Calculated properties

CdZn4O5 (space group Cm) by MACE-MPA-0 (machine-learned potential) → formation energy per atom -1.5 eV/atom
WMoSe3Te, sheet, +1.5% uniaxial strain along a shortest lattice vector, other dimensions held by HSE06@PBE → computed band gap 1.9 eV
GeSn2N4 (space group Pm, monoclinic) by DFT-PBE → electron band mass 0.16 m_e
TaTi4C5 (tantalum titanium carbide) (space group R-3m, rhombohedral), biaxially strained by +0.75% in the (0001) plane by PET-MAD-S 1.6 (machine-learned potential) → elastic strain energy 1.762 meV atom⁻¹, mean biaxial stress (tension positive) 3.635 GPa
ordered Mg0.5Zn0.5O (space group R-3m, rhombohedral), under uniaxial strain of -1.2% in the [0001] direction by DFT-PBE → mean transverse strain ε_trans 0.274 %
Ga5AlN3Sb3 (space group Pm, monoclinic) by MACE-MPA-0 (machine-learned potential) → lowest Γ-point phonon frequency excluding acoustic modes (imaginary reported as negative) 28.84 cm⁻¹
NaAgCl2 (sodium silver chloride) (space group P3m1, trigonal) by DFT-PBE → formation energy per atom -1.1 eV/atom
diamond-cubic Ge (space group Fd-3m, cubic) by GFN1-xTB (tight binding) → GH 33.10 GPa, E_VRH 85.66 GPa, elastic stiffness c11 104.1 GPa, elastic stiffness c12 51.94 GPa, elastic stiffness c44 38.80 GPa, polycrystalline Poisson's ratio ν (Hill average) 0.294; vs measured: shear modulus = 54.8 GPa, Young's modulus = 131.7 GPa (298 K), C11 = 128.9 GPa (single crystal, 298 K), C12 = 48 GPa (diamond), C44 = 68.3 GPa (single crystal, 300 K), Poisson's ratio = 0.26 (296 K)
Sn2GeSi5 (space group Pm), +3% biaxial strain in the (100) plane by GFN1-xTB (tight binding) → volume per atom 25 Å3/atom
MoCrGe2S2 (space group P2/m, monoclinic), biaxially strained by -1.5% in the (001) plane by DFT-PBEsol → volume per atom 17 Å3/atom
MnFePd6 intermetallic (space group Fm-3m, cubic), biaxially strained by +1.5% in the (001) plane by CHGNet 0.3.0 (machine-learned potential) → volume per atom 15 Å3/atom
CrMnO4 (chromium manganese oxide) (space group Cmcm, orthorhombic) by PBE+U → lattice parameter along the a axis 5.627 Å, unit-cell edge length b 8.586 Å, lattice parameter c 6.692 Å; vs measured: a = 5.588, b = 8.457, c = 6.521 Å (298 K, diffraction, on the paper's own axes)
half-Heusler MgNiBi, P = 2 GPa by DFT (LDA) → lowest Γ-point phonon frequency excluding acoustic modes (imaginary reported as negative) 168.9 cm⁻¹
BaAl2TiO6 (barium aluminum titanium oxide) (space group I-42m, tetragonal) by SevenNet-l3i5 (machine-learned potential) (remark: without LO-TO splitting) → highest optical phonon frequency at Γ 781 cm⁻¹
ZrSSe (space group C2/m, monoclinic), under uniaxial strain of +0.75% in the [010] direction by PBE+D3(BJ) → volume per atom 23 Å3/atom
VNbMo2O10 (space group P4mm), +3.6% shear strain between [001] and [100] by DFT-PBEsol → net spin moment 0.0 μB/atom
TiSiC2 (space group P3m1), +1.5% uniaxial strain along [1-100] by DFT-r2SCAN → elastic strain energy 2.462 meV atom⁻¹, uniaxial stress (tension positive) 4.571 GPa
In3Ga4As3Sb4 (space group R3m, rhombohedral), under uniaxial strain of +3% in the [0001] direction by DFT-PBE → volume per atom 30 Å3/atom
FeCoPtNi intermetallic (space group Pmmm, orthorhombic) by optB88-vdW → formation energy per atom -0.1 eV/atom
PbRuO4 (lead ruthenium oxide) (space group Cmmm, orthorhombic) by DFT-r2SCAN → net spin moment 0.0 μB/atom
ordered Sn0.5Ge0.5Sb2S4, nanosheet by DFT-PBEsol → valence band maximum below the vacuum level 5.5 eV
ordered Ge0.25Si0.75 (space group Pmc2_1, orthorhombic), shear strain of +4.5% between the [001] and [100] directions by DFT-PBEsol (remark: without LO-TO splitting) → highest optical phonon frequency at Γ 488 cm⁻¹; vs measured: Ge0.25Si0.75 (diamond-type random alloy, Fd-3m): highest zone-centre phonon = 502 cm⁻¹ (film, 300 K, Raman scattering)
Ni2CuSn intermetallic (space group F-43m, cubic), P = 1.5 GPa by DFT (LDA) → density of states within about 0.2 eV of the Fermi energy 0.543 states/eV per atom, Fermi-surface average of vF 6.257 10⁵ m/s
ordered AlSeCl0.5Br0.5 (space group Pmm2, orthorhombic), ε_biax = +2.4% in the (001) plane, all other strains zero by PBE+D3(BJ) → elastic strain energy 10.05 meV atom⁻¹, mean biaxial stress (tension positive) 2.932 GPa